First-principles data

At the r²SCAN+rVV10 level, Na6SbP in P-6m2 shows an average volume per atom of 25.9 Å³ per atom. At the DFT-r2SCAN level, Al1 Ge4 Ni3 Y2 in P-4m2, tetragonal shows an average volume per atom of 16.3 Å³ per atom. At the r²SCAN+rVV10 level, As1 Ba1 Pd1 in P6_3/mmc, hexagonal shows an average volume per atom of 25.8 Å³ per atom. At the DFT-r2SCAN level, Cs1 F6 Ga1 Sr1 in P312, trigonal shows an average volume per atom of 20.8 Å³ per atom. According to DFT-r2SCAN, Ca1 Mg1 Pd6 in P4/mmm, tetragonal has an average volume per atom of 16.1 Å³ per atom. According to DFT-r2SCAN, Y2Mn3Al in R-3m has an average volume per atom of 20.3 Å³ per atom. At the r²SCAN+rVV10 level, Br6 Li1 Pd1 in C2/m, monoclinic shows an average volume per atom of 32.8 Å³ per atom. According to DFT-r2SCAN, Ni6AlSi in P4/mmm has an average volume per atom of 10.7 Å³ per atom. According to r²SCAN+rVV10, Cr1 Mn1 Rb1 Se3 in P2_1/m, monoclinic has an average volume per atom of 25.1 Å³ per atom. At the DFT-r2SCAN level, Au1 La3 Ni1 in C2/m, monoclinic shows an average volume per atom of 28.2 Å³ per atom. According to DFT-r2SCAN, LaMgCu2 in Pmmn has an average volume per atom of 20.8 Å³ per atom. According to DFT-r2SCAN, Ir5 Ru4 in I4/mmm, tetragonal has an average volume per atom of 13.9 Å³ per atom. At the r²SCAN+U level, Cr1 K1 O8 W2 in P-3m1, trigonal shows an average volume per atom of 16.3 Å³ per atom. At the DFT-r2SCAN level, F7 Lu1 Rh1 in P2_1, monoclinic shows an average volume per atom of 13.6 Å³ per atom. At the r²SCAN+rVV10 level, C12H8Br2N2O2 in P2_1/c, monoclinic shows an average volume per atom of 11.3 Å³ per atom. Experimentally, C12H8Br2N2O2 (P21/c) has a volume of 12.52 Å³/atom (290 K, diffraction). At the r²SCAN+U level, F8 Rb3 U1 in I4/mmm, tetragonal shows an average volume per atom of 19.2 Å³ per atom.